phenacite-type germanium nitride, (0001) biaxial strain, ε = +0.5% / HSE06@PBE / calculated direct band gap 3.483 eV
boron nitride (BN) [Fmm2], (010) biaxial strain, ε = +4.5% / GFN1-xTB (tight binding) / total energy per atom referenced to zero strain 110.3 meV atom⁻¹ / mean biaxial stress (tension positive) 38.35 GPa
TiWN<sub>2</sub> [P-6m2], (0001) biaxial strain, ε = +1% / rev-vdW-DF2 / mean magnitude of the group velocity on the Fermi surface 2.589 10⁵ m/s
ZnSnBr<sub>6</sub>, 2D slab, biaxial strain ε<sub>∥</sub> = +1% / DFT-PBEsol / calculated direct band gap 2.116 eV
LaAgGa<sub>3</sub> [I-4m2] / PET-MAD-S 1.6 (machine-learned potential) / B<sub>0</sub> 76 GPa
Ba<sub>3</sub>ZrHf<sub>2</sub>O<sub>9</sub> [P4/mmm] / revPBE (remark: doubtful) / orientationally averaged effective hole mass (harmonic average) 1.176 m0
In<sub>2</sub>GaAlS<sub>6</sub> [P-6m2], at 1 gigapascals / DFT-PBEsol / orientationally averaged effective hole mass (harmonic average) 0.791 m0
In<sub>5</sub>GaAs<sub>6</sub> [Cm], (001) biaxial strain, ε = +1.2% / DFT-r2SCAN / maximum first-shell In–neighbour separation r<sub>max</sub> 2.683 Å / lattice strain perpendicular to the (001) planes -0.672 %
Al3As2Sb [I-4m2] / revTPSS (remark: doubtful: it includes the strain energy of another functional's geometry) / ΔE<sub>f</sub> -0.30 eV per atom
GaAlP2 [P-4m2], +1.5% uniaxial strain along [100] / CHGNet 0.3.0 (machine-learned potential) / atomic volume 21.0 Å3/atom
1T-TiTe2 [P-3m1], on the lattice of HfTe2 / PBE+D3(BJ) / in-plane ρλ product 25.36 10⁻¹⁶ Ω m²
In<sub>2</sub>AlPSb<sub>2</sub> [I-4m2] / DFT (LDA) / elastic Debye temperature θ<sub>D</sub> 257.7 K
SnSiGe<sub>2</sub> [P3m1] / DFT-PBE / lowest q = 0 optical phonon frequency ν<sub>opt</sub> (minus sign if imaginary) 41.23 cm^-1
Ag2CdTl [Pmm2], -3% uniaxial strain along [100], other dimensions held / DFT-PBE (remark: doubtful) / mean magnitude of the group velocity on the Fermi surface 9.633 10⁵ m/s / total energy per atom referenced to zero strain 5.019 meV atom⁻¹
rock-salt CdTe [Fm-3m] / HSE03 / calculated E<sub>g</sub> 0.00 eV [experimental value: CdTe (F-43m): band gap 1.45 eV (bulk)]
YGaAl<sub>2</sub>O<sub>6</sub> [R3] / DFT-PBE / calculated E<sub>g</sub> 4.05 eV
In5GaNAs5 [P3m1] / DFT-r2SCAN / density of states N(E) averaged over approximately E<sub>F</sub> ± 0.4 eV 0.095 states/eV per atom
hafnium oxide (HfO<sub>2</sub>) [P4<sub>2</sub>/nmc] / DFT (LDA) / calculated direct band gap 4.737 eV [experimental value: HfO2 (monoclinic, P21/c): smallest direct gap 5.61 eV (powder, 300 K, diffuse reflectance)]
NiAgCu<sub>4</sub> [Cm] / DFT-PBE / ΔE<sub>f</sub> 0.08 eV per atom
NbTa<sub>2</sub>O<sub>6</sub> [P-3m1], (0001) biaxial strain, ε = +2.4% / CHGNet 0.3.0 (machine-learned potential) / lowest q = 0 optical phonon frequency ν<sub>opt</sub> (minus sign if imaginary) 58.02 cm^-1
NaCl-type cesium bromide / DFT-PBEsol / lattice parameter along the a axis 7.191 Å / ρ 3.801 g/cm3 / ⟨d<sub>NN</sub>⟩ 3.596 Å / min. Cs–1NN distance 3.596 Å / maximum first-shell Cs–neighbour separation r<sub>max</sub> 3.596 Å [experimental value: a = 7.23 Å (β, rock-salt); CsBr (Pm-3m): density 4.456 g/cm³ (single crystal, 298 K)]
wurtzite mercury telluride, +2.4% biaxial (11-20) strain at constant perpendicular cell length / DFT-PBE / lowest q = 0 optical phonon frequency ν<sub>opt</sub> (minus sign if imaginary) 21.28 cm^-1
Ag14Mn2O9 [P3] / PBE+U / atomic volume 16.4 Å3/atom
Ag<sub>5</sub>BiMnO<sub>6</sub> [P-31c] / PBE+U / ΔE<sub>f</sub> -0.94 eV per atom